Simulation summary

Q: What does hybrid DFT (HSE06) give for the zirconium palladium silicide Zr3Pd4Si4 [Immm]?
A: The average volume per atom is 16.0 Å³ per atom.

Q: What does HSE06+D3 give for AlInS2Se [Cmc2_1] (-1.5% (010) biaxial strain)?
A: The average volume per atom is 23.2 Å³ per atom.

Task: estimate the DFT (r2SCAN) result for the Ti-W-Mo-Co compound Ti2WMoCo8 [P3m1] (remark: doubtful).
Answer: average volume per atom 12.3 Å³ per atom

Task: estimate the MACE-MPA-0 (machine-learned potential) result for the potassium sodium tantalum oxide K2NaTa3O9 [P-3m1] (-2.4% (0001) biaxial strain).
Answer: average volume per atom 12.6 Å³ per atom

Task: estimate the DFT-LDA result for the rubidium calcium magnesium antimonide Rb2CaMgSb2 [P-4m2].
Answer: average volume per atom 34.4 Å³ per atom

Task: estimate the vdW-DF-cx result for B2 IrAl [Pm-3m] (at 4 GPa).
Answer: average volume per atom 13.4 Å³ per atom

Q: What does r2SCAN+D3(BJ) give for C5H3BrN2O2 [P1] (pressure: 4 GPa)?
A: The average volume per atom is 9.9 Å³ per atom.

Task: estimate the DFT (r2SCAN) result for the copper zinc scandium selenide CuZnScSe3 [Cm].
Answer: average volume per atom 23.8 Å³ per atom

Q: What does DFT (PBEsol) give for the manganese carbide Mn3C4 [Immm]?
A: The average volume per atom is 7.6 Å³ per atom.

Q: What does PET-OMat-S (machine-learned potential) give for TiLiPO [Pmma]?
A: The average volume per atom is 14.7 Å³ per atom.

Q: What does DFT (r2SCAN) give for TaPd [P4/nmm] (+1.5% biaxial strain in the (001) plane)?
A: The average volume per atom is 16.7 Å³ per atom.

In the lab, Be2KBO3F2 (R-3c) shows a volume of 11.77 Å³/atom (298 K, diffraction).
Task: estimate the DFT (PBEsol) result for Be2KBO3F2 [R-3c].
Answer: average volume per atom 11.8 Å³ per atom

Q: What does DFT (PBEsol) give for Ni2Fe2Co2Pd [Cm] (R3m order with 25% unlike pairs)?
A: The average volume per atom is 11.4 Å³ per atom.

Task: estimate the DFT (PBEsol) result for the magnesium nickel tin oxide MgNiSn2O6 [R3].
Answer: average volume per atom 11.2 Å³ per atom

Task: estimate the DFT (r2SCAN) result for Zn5Hg3S6Se2 [P3m1] (+1.6% (0001) biaxial strain).
Answer: average volume per atom 23.1 Å³ per atom

Measurements on Ag2Se (P212121) find a volume of 19.86 Å³/atom (290 K, diffraction).
Task: estimate the MS-PBEl result for silver(I) selenide [Cmcm].
Answer: average volume per atom 24.1 Å³ per atom

Task: estimate the r2SCAN+rVV10 result for the molybdenum palladium telluride MoPdTe4 [Cm].
Answer: average volume per atom 25.3 Å³ per atom

Task: estimate the PET-OMat-S (machine-learned potential) result for the Sr-Cd-Sn compound SrCd2Sn2 [P2_1/m].
Answer: average volume per atom 29.2 Å³ per atom

In the lab, unstrained NbCo2 (Fd-3m) shows a volume of 12.95 Å³/atom (diffraction).
Q: What does DFT (PBEsol) give for NbCo2 [P63/mmc] (+1.6% biaxial strain in the (0001) plane)?
A: The average volume per atom is 12.5 Å³ per atom.

Task: estimate the PET-OMat-S (machine-learned potential) result for the Fe-Co-Pt compound FeCo3Pt [P2_1/m] (-0.75% (001) biaxial strain).
Answer: average volume per atom 12.1 Å³ per atom

Q: What does DFT (PBEsol) give for AlZnCo2Pd2Ti2 [P-4m2]?
A: The average volume per atom is 13.2 Å³ per atom.

Task: estimate the DFT (PBEsol) result for the cadmium mercury sulfide CdHgS2 [R3m] (+0.75% (10-10) biaxial strain).
Answer: average volume per atom 25.2 Å³ per atom

Task: estimate the CHGNet 0.3.0 (machine-learned potential) result for the Ta-Ni-Pt compound TaNiPt [C2/m] (pressure: 4.5 GPa).
Answer: average volume per atom 14.5 Å³ per atom

Q: What does DFT (PBEsol) give for the Cu-Zr compound CuZr [R-3m]?
A: The average volume per atom is 17.4 Å³ per atom.